Calculated properties

Ca₂Cl₂CuO₂ in No. 139, (1 0 0) surface, 5.7 Å film by PBE -> surface energy per unit area 0.95 J/m^2
GeSb₂Se₂Te₂ in No. 160, Al_Ge, 1 in 4 by r2SCAN+rVV10 (remark: doubtful: it includes the strain energy of another functional's geometry) -> substitution energy -0.40 eV
MnCoAl2 in P4/mmm, (110) surface, 7.9 Å film by SevenNet-l3i5 (machine-learned potential) -> surface energy per unit area 1.68 J/m^2
MoReS₂Te₂ in No. 44, (1 1 0) surface, 5.1 Å film by PBE -> average nearest-neighbor distance 2.484 Å, film thickness measured between the outermost atomic centers 3.943 Å, shortest nearest-neighbor distance 2.323 Å
Au₂Pd in No. 63, (0 0 1) surface, 6.2 Å film by LDA (remark: doubtful) -> density of electronic states g(E) within roughly 0.2 eV on either side of the Fermi level 0.435 states/eV per atom
ordered Hf₀.₅Zr₀.₅O₂ in No. 11 by CHGNet 0.3.0+D3(BJ) (machine-learned potential) -> mean atomic volume 11.3 Å3/atom
1T-CoTe₂, nanosheet, 1 layer by PBE+D2 -> cleavage energy E_cl 0.80 J/m^2
B₂NbTi in No. 38, Ta_Ti, 1 in 7 by r2SCAN -> substitution energy -0.07 eV
WMoS2Se2 in P3m1, neutral S vacancy (site 4 of 4), 36-atom cell by r2SCAN+D3(BJ) -> average outward displacement of the defect's nearest neighbors -0.041 Å, maximum change in position of a host atom 0.041 Å
CuS₂Zn in No. 115, neutral V_S, 32-atom cell by r2SCAN -> average outward displacement of the defect's nearest neighbors 0.536 Å, maximum change in position of a host atom 0.540 Å
β-tin Si in No. 141, (0 0 1) surface, 7.2 Å film by PBEsol (remark: doubtful) -> density of electronic states g(E) within roughly 0.2 eV on either side of the Fermi level 0.403 states/eV per atom
Co2FeAl in P4/mmm by PBE -> heat of formation -0.32 eV atom⁻¹; vs expt.: Co2FeAl (alloy, Pm-3m): formation enthalpy = -90 kJ/mol, or -0.2332 eV/atom (298 K, high-temperature direct synthesis calorimetry)